{"formula": "Bi3InSe6", "sg": "Cm, No. 8", "expt.": "Bi1.5In0.5Se3 (alloy, R-3m): band gap = 0.6 eV (film, optical)", "xc": "r2SCAN+D3(BJ)", "calculated widest gap in the density of states around E_F [eV]": 0.814, "calculated highest occupied to lowest unoccupied eigenvalue gap [eV]": 0.814}
{"formula": "ZrSe3", "sg": "P2_1/m, No. 11", "expt.": "optical gap = 1.25 eV (ZrSe3 type)", "xc": "HSE06+D3(BJ)", "calculated widest gap in the density of states around E_F [eV]": 0.661, "calculated highest occupied to lowest unoccupied eigenvalue gap [eV]": 0.661}